Task: estimate the r2SCAN result for NdNiSi2 (Cmcm).
Answer: ΔE_f -0.85 eV per atom

Task: estimate the r2SCAN result for tetragonal Zr2Cu.
Answer: ΔE_f -0.13 eV per atom
In experiments on it, the formation enthalpy is -33 kJ/mol (by calorimetry).